Computed values

Within PBE, SrZrRu2Si2 in P4mm, tetragonal is found to have a volume of 20.7 Å³ per atom. Within PBEsol, CdPtAs2 in R3m, rhombohedral (same cell size and shape as MgPtAs2) is found to have a calculated band gap of 0.00 eV. Pd3Cu3Sn2 in R-3m was studied in SevenNet-l3i5 (machine-learned potential), where its elastic constant C11 equals 148.3 GPa, its elastic constant C12 equals 139.2 GPa, its elastic constant C13 equals 84.90 GPa, its elastic constant C33 equals 202.0 GPa and its elastic constant C44 equals -7.70 GPa. Co2Ni2As3P in Pmm2, orthorhombic (at p = 5 GPa) was studied in PBEsol, where its longest distance from Ni to its first shell of neighbours equals 2.500 Å and its change in volume equals -2.636 %. WC-type niobium nitride in P-6m2, hexagonal was studied in PBE, where its energy of formation equals -1.24 eV per atom. As measured, NbN (phase not stated) has a formation enthalpy of -235.9 kJ/mol (298 K). Within PBEsol, PbSiGe2 in P-4m2, tetragonal (atomic ordering with P-4m2 symmetry) is found to have a density of states within about 0.4 eV of the Fermi level of 0.138 states/eV per atom. Within rev-vdW-DF2, GeAs2S2Te2 in R3m, rhombohedral is found to have an energy of formation of -0.01 eV per atom. Within LDA, MgScGaO4 in R3m (+3% uniaxial strain along [0001]) is found to have a calculated smallest direct gap of 3.183 eV. Within PBEsol, CuZn2GaS4 in I-42m (+1% uniaxial strain along [001]) is found to have a volume of 18.8 Å³ per atom. Experiment gives unstrained CuZn2GaS4 (I-42m) a volume of 19.03 Å³/atom (299 K, diffraction). Within PET-MAD-S 1.6 (machine-learned potential), AlNbO4 (aluminum niobate) in Imm2, orthorhombic (biaxial ε_∥ = +2%, (001) plane) is found to have a volume of 16.7 Å³ per atom. InBPAs in R3m, rhombohedral was studied in PBE, where its energy of formation equals 0.30 eV per atom. Within PBEsol, NbTeF2 in P4/mmm, tetragonal (biaxial ε_∥ = +2.4%, (001) plane) is found to have a volume of 23.0 Å³ per atom.